DFT results

PBEsol gives delta′-NbN (pressure: 5 GPa) a volume of 10.2 Å³/atom. When NbN (P63/mmc) at ambient pressure is measured, the volume is 10.55 Å³/atom (diffraction).
PBE+D3(BJ) predicts that ordered GaSe0.875S0.125 in P3m1 (biaxial ε∥ = -1.2%, (0001) plane) has a lattice constant a of 3.706 Å, a lattice constant c of 31.79 Å, a density of 5.017 g/cm³, a mean distance to the nearest neighbour of 2.440 Å, a shortest distance from Ga to its first shell of neighbours of 2.377 Å and a longest distance from Ga to its first shell of neighbours of 2.459 Å.
PBEsol predicts that Zn6S4SeTe in P3m1 has a volume of 21.1 Å³/atom.
r2SCAN gives TaSbO5 in I4mm a computed band gap of 2.30 eV.